DFT results

Task: estimate the rev-vdW-DF2 result for hexagonal MoSSe (P6<sub>3</sub>mc).
Answer: cell volume per atom 19 A^3/atom

Task: estimate the SevenNet-0 (machine-learned potential) result for tetragonal Pb<sub>2</sub>HfZrO<sub>6</sub> (I4mm).
Answer: cell volume per atom 15 A^3/atom

Task: estimate the r²SCAN result for tetragonal Cu<sub>3</sub>PTe<sub>4</sub> (I-42m) (+1% biaxial strain in the (100) plane).
Answer: cell volume per atom 26 A^3/atom

Q: What does PET-OMat-S (machine-learned potential) give for hexagonal Sc<sub>5</sub>Ru<sub>3</sub> (P6<sub>3</sub>/mcm)?
A: The cell volume per atom is 19 A^3/atom.

Task: estimate the r²SCAN result for LiCl (P63mc) (at 1 GPa).
Answer: cell volume per atom 20 A^3/atom
In experiments on LiCl (Fm-3m) at ambient pressure, the volume is 17.00 Å³/atom (diffraction).

Task: estimate the PET-MAD-S 1.6 (machine-learned potential) result for SnGe2TiO8 (Cmm2).
Answer: cell volume per atom 10 A^3/atom

Q: What does GGA-PBE give for Ag2Au3Cl4Br (R3m)?
A: The cell volume per atom is 28 A^3/atom.

Q: What does Stillinger-Weber (force field) give for Cd4SSe3 (Pm)?
A: The cell volume per atom is 27 A^3/atom.

Task: estimate the GGA-PBEsol result for hexagonal HfNi<sub>6</sub>Ge<sub>3</sub>Si<sub>3</sub> (P-6m2) (-1.5% biaxial strain in the (0001) plane).
Answer: cell volume per atom 12 A^3/atom

Task: estimate the PET-OMat-S (machine-learned potential) result for NaAs (P4/mmm).
Answer: cell volume per atom 21 A^3/atom

Task: estimate the GGA-PBE result for orthorhombic Ta<sub>2</sub>NbCN<sub>2</sub> (Imm2) (+2% biaxial strain in the (001) plane).
Answer: cell volume per atom 12 A^3/atom

Task: estimate the LDA result for rutile GeO<sub>2</sub> (P4<sub>2</sub>/mnm) (started as Pnnm).
Answer: cell volume per atom 9 A^3/atom
When it is measured, the volume is 9.26 Å³/atom (diffraction).

Q: What does r²SCAN+rVV10 give for rhombohedral SbAs (R3m)?
A: The cell volume per atom is 26 A^3/atom.
In experiments on SbAs (R-3m), the volume is 25.35 Å³/atom (diffraction).

Q: What does GFN1-xTB (tight binding) give for trigonal Al<sub>2</sub>GaP<sub>2</sub>As (P3m1)?
A: The cell volume per atom is 22 A^3/atom.

Task: estimate the r²SCAN+D3(BJ)-ATM result for triclinic Y<sub>2</sub>Ga<sub>2</sub>AlInN<sub>6</sub> (P1) (P1 order with 71% unlike pairs).
Answer: cell volume per atom 14 A^3/atom

Task: estimate the GGA-PBEsol result for trigonal Sr<sub>3</sub>ZrTi<sub>2</sub>O<sub>9</sub> (P-3m1) (+0.75% biaxial strain in the (11-20) plane).
Answer: cell volume per atom 13 A^3/atom

Task: estimate the GGA-PBE result for cubic FePb<sub>2</sub>TaO<sub>6</sub> (Fm-3m) (remark: not the ground state).
Answer: cell volume per atom 13 A^3/atom

Task: estimate the GGA-PBEsol result for NbO2 (I41/a) (-1.6% uniaxial strain along [001]).
Answer: cell volume per atom 11 A^3/atom

Q: What does PBE+D3(BJ) give for zinc-blende InSb?
A: The cell volume per atom is 35 A^3/atom.
In experiments on InSb (F-43m), the volume is 33.98 Å³/atom (diffraction).

Task: estimate the r²SCAN+D3(BJ) result for trigonal Ga<sub>6</sub>Al<sub>2</sub>TeSe<sub>7</sub> (P3m1) (at 4 GPa).
Answer: cell volume per atom 23 A^3/atom

Q: What does BLYP+D3(BJ) give for zinc-blende AlP (F-43m) (+1.5% uniaxial strain along [001])?
A: The cell volume per atom is 21 A^3/atom.

Q: What does PET-OMAD-S (machine-learned potential) give for cubic PbGe (F-43m)?
A: The cell volume per atom is 32 A^3/atom.

Task: estimate the optB86b-vdW result for face-centered cubic Nb.
Answer: cell volume per atom 19 A^3/atom
As measured, Nb (Im-3m) has a volume of 18.07 Å³/atom (diffraction).

Q: What does GGA-PBEsol give for monoclinic Zn<sub>2</sub>GeSiN<sub>4</sub> (Pc) (+1.5% biaxial strain in the (001) plane)?
A: The cell volume per atom is 11 A^3/atom.

Task: estimate the PW91 result for L12 MnNi3 (Pm-3m).
Answer: cell volume per atom 11 A^3/atom
In experiments on MnNi3 (Pm-3m), the volume is 11.60 Å³/atom (diffraction).

Task: estimate the LDA result for Zn2PBr (R3m) (+2% biaxial strain in the (0001) plane).
Answer: cell volume per atom 23 A^3/atom

Q: What does GGA-PBE give for HfZr2MoO8 (Pmm2)?
A: The cell volume per atom is 11 A^3/atom.

Task: estimate the r²SCAN+rVV10 result for hexagonal MoVS<sub>2</sub>Te<sub>2</sub> (P-6m2).
Answer: cell volume per atom 22 A^3/atom

Task: estimate the optB88-vdW result for hexagonal CaGa<sub>2</sub> (P6<sub>3</sub>/mmc).
Answer: cell volume per atom 22 A^3/atom

Q: What does GGA-PBE give for wurtzite SiC (started as wurtzite)?
A: The cell volume per atom is 10 A^3/atom.
Experimentally, it has a volume of 10.34 Å³/atom (diffraction).

Task: estimate the GGA-PBEsol result for GeC7 (P-43m).
Answer: cell volume per atom 7 A^3/atom

Task: estimate the MACE-MPA-0 (machine-learned potential) result for Zr3Ta5C8 (R-3m) (+1.6% uniaxial strain along [0001]).
Answer: cell volume per atom 12 A^3/atom